{"formula": "RuPtCuAl3", "sg": "Amm2", "xc": "HSE06", "remark": "without LO-TO splitting", "top zone-centre optical mode [1/cm]": 400}
{"formula": "InAl5AsSb5", "sg": "P3m1", "xc": "MS1", "electron band mass [m0]": 0.10}
{"formula": "MoPt3", "sg": "Pmmm", "xc": "LDA", "remark": "doubtful: it includes the strain energy of another functional's geometry", "E_form [eV/atom]": -0.28}
{"formula": "3R β-CuCNS", "sg": "R3m", "xc": "optPBE-vdW", "cell volume per atom [Å3/atom]": 17.7, "experiment": "CuCNS (Pbca): volume 16.53 Å³/atom (diffraction)"}
{"formula": "Ba8Si3GeO16", "sg": "Pm", "xc": "r2SCAN", "E_form [eV/atom]": -3.13}
{"formula": "Zr3TaC2N2", "sg": "R-3m", "case": "+3% biaxial strain in the (0001) plane, other dimensions held", "xc": "PET-OMat-S (machine-learned potential)", "lowest zone-centre optic mode frequency (negative when imaginary) [1/cm]": 92.91}
{"formula": "CoNi2Ga", "sg": "P4/mmm", "xc": "PBEsol", "cell volume per atom [Å3/atom]": 11.0}
{"formula": "CuAl", "sg": "Pm-3m", "case": "ε_biax = +2.4% in the (001) plane, all other strains zero", "xc": "LDA", "remark": "doubtful", "E_strain [meV atom⁻¹]": 9.807}
{"formula": "Cu2ZnGeTe2S2", "sg": "Fmm2", "xc": "SevenNet-0 (machine-learned potential)", "S-wave velocity of the polycrystalline material [km s⁻¹]": 1.522, "Debye characteristic temperature from elastic data [K]": 179.5}
{"formula": "ScAgTe2", "sg": "R3m", "xc": "mBEEF", "calculated smallest valence-to-conduction band gap at the same k-point [eV]": 1.352}
{"formula": "Pb2MgSSe2", "sg": "Imm2", "case": "[100] axis strained uniaxially by -0.75%", "xc": "LDA", "E_strain [meV atom⁻¹]": 0.327, "uniaxial stress (+ tensile, − compressive) [GPa]": -0.565}
{"formula": "Ag4Ni", "sg": "C2/m", "xc": "PBEsol", "density of states N(E) averaged over approximately E_F ± 0.4 eV [states/eV per atom]": 0.624, "largest normal-mode wavenumber at the simulation cell's Brillouin-zone center [1/cm]": 235.8}
{"formula": "CsK2I3", "sg": "P-3m1", "xc": "SCAN", "remark": "doubtful: it includes the strain energy of another functional's geometry", "E_form [eV/atom]": -1.83}
{"formula": "LiZrRhSn", "sg": "F-43m", "case": "-1.5% isotropic strain within the (001) plane", "xc": "TPSSh", "calculated smallest valence-to-conduction band gap at the same k-point [eV]": 2.209}
{"formula": "AlGaS2Te", "sg": "Cc", "xc": "PBEsol", "cell volume per atom [Å3/atom]": 25.0}
{"formula": "PbO", "sg": "Pnma", "case": "ε_biax = -3% in the (100) plane, all other strains zero", "xc": "TASK", "calculated smallest valence-to-conduction band gap at the same k-point [eV]": 2.922, "experiment": "unstrained PbO (P4/nmm): smallest direct gap 2.84 eV (300 K, optical absorption)"}